Simulation summary

Formula  Space group  lab value  Method  Volume [Å³ per atom]
rhombohedral Li-Al compound Li₃Al₂  R-3m, rhombohedral  -  SCAN  16.1
orthorhombic perovskite LaGaO₃  -  volume 11.78 Å³/atom (diffraction)  r2SCAN+D4  11.7
Cs₂AgBiCl₆ double perovskite  -  volume 31.43 Å³/atom (293 K, diffraction)  rVV10  31.6
perovskite LaRhO₃  -  volume 12.43 Å³/atom (294 K, diffraction)  rVV10  13.1